We ran DFT (PBEsol) on the (100) face of Ru-Ni compound RuNi3 (space group Pmmn, #59) (film 8.2 angstroms in thickness) and found that its density of states within about 0.2 eV of the Fermi level is 1.715 states/eV per atom.
We ran DFT (LDA) on Bi substituting for Se in Mo2SeTe3 (space group P3m1) (1 in 4) (remark: doubtful: it includes the strain energy of another functional's geometry) and found that its substitution energy is 1.87 eV.
When a two-dimensional structure of scandium(III) telluride is calculated with HSEsol, the theoretical band gap is 1.29 eV.
We ran DFT (LDA) on SrCaPt6O8 (space group Pm-3) and found that its density of states within about 0.4 eV of the Fermi level is 0.221 states/eV per atom.
We ran SevenNet-0 (machine-learned potential) on the (010) face of Mg-Al compound MgAl5 (space group C2/m, #12) (film 4.4 angstroms in thickness) and found that its surface energy is 0.82 J/m2.
We ran vdW-DF on the (100) face of HfZrSi2 (hafnium zirconium silicide) (space group P21/m, #11) (film 15.9 angstroms in thickness) and found that its theoretical band gap is 0.00 eV.
We ran r2SCAN+D3(BJ) on a sheet of As2O3 (space group Fdd2) (3 layers) and found that its electron affinity is 2.17 eV.
When a neutral Ca vacancy defect (4-fold site) in AsCa2Cl (space group P3m1, #156) (+1.5% biaxial strain in the (0001) plane of the ordered structure, 36-atom supercell) is calculated with HSEsol, the theoretical gap between filled and empty levels is 0.839 eV and the largest spin moment on one atom is 0.244 μB.
We ran DFT (PBE) on the Rh-Cu compound RhCu (space group P-6m2, #187) and found that its lattice constant a is 2.666 Å, its lattice constant c is 4.316 Å, its density is 10.40 g/cm³, its mean distance to the nearest neighbour is 2.651 Å and its mean distance from Cu to its 12 nearest neighbours is 2.658 Å.
When the (100) surface of Li2GeO3 (space group Cmc21) (9.7 Å film) is calculated with HSE06@PBE, the ionization potential is 7.49 eV.
We ran DFT (r2SCAN) on TaNbC2 (tantalum niobium carbide) (space group R-3m, #166) and found that its density of states within about 0.4 eV of the Fermi level is 0.319 states/eV per atom.
When the (100) surface of MgZn2SeTe2 (space group Imm2) (6.4 Å film) is calculated with PBE+D4, the electron affinity is 3.44 eV.
We ran DFT (PBEsol) on the (111) surface of Ru (space group Fm-3m) (8.7 Å film) and found that its mean distance to the nearest neighbour is 2.579 Å, its distance between the film's outermost nuclei is 6.384 Å and its shortest distance between two atoms is 2.579 Å.
When C-site O (site 3 of 3) in monoclinic C5Nb6 (20% O-doped) is calculated with DFT (r2SCAN), the density of states within about 0.4 eV of the Fermi level is 0.424 states/eV per atom.
We ran MACE-MPA-0 (machine-learned potential) on nickel antimony sulfide(001) surface (space group P213, #198) (film 8.8 angstroms in thickness) and found that its surface energy is 0.52 J/m2.
When rock-salt LiCl (space group Fm-3m) is calculated with DFT (LDA), the electron effective mass is 0.47 m_e.
When the (110) surface of MoSi2-type Au2Al (space group I4/mmm) (4.7 Å film) is calculated with DFT (LDA), the work function is 5.13 eV.
We ran DFT (LDA) on a (001) surface slab of tin dioxide (roughly 8 Å in thickness, outermost Sn sites occupied by Hf) and found that its ionization potential is 5.41 eV.
We ran DFT (PBE) on MgNiF4 (magnesium nickel fluoride) (space group Cmmm, #65) (remark: doubtful) and found that its lowest optical phonon at the zone centre (negative if imaginary) is 80.79 cm⁻¹.
We ran DFT (PBE) on O substituting for N (site 4 of 4) in Ga5AlN6 (space group R3) (16.7% O) (remark: doubtful) and found that its net spin moment of the cell is 0.236 μB and its largest spin moment on one atom is 0.018 μB.
When the (100) face of TiZnTe4 (titanium zinc telluride) (space group P2/m, #10) (film 17.7 angstroms in thickness) is calculated with DFT (PBEsol), the work function is 5.08 eV.
We ran MACE-MPA-0+D3(BJ) (machine-learned potential) on Y2TaNbO8 (yttrium tantalum niobium oxide) (space group C222, #21) and found that its highest zone-centre vibration of the computed cell is 800.7 cm⁻¹.
When Zn-site In in Mg5Zn2O7 (magnesium zinc oxide) (space group C2/m, #12) (substituted fraction x = 1/6) is calculated with r2SCAN+D3(BJ)-ATM (remark: doubtful: it includes the strain energy of another functional's geometry), the substitution energy is 2.73 eV.
We ran r2SCAN+rVV10 on a sheet of rhombohedral Sb2Se3 (space group R-3m) (2 layers) and found that its ionization potential is 5.27 eV. Experimentally, Sb2Se3 (orthorhombic, Pbnm setting, Pnma) has an ionisation energy of 5.13 eV ((100) face, XPS valence band edge and secondary electron cut-off).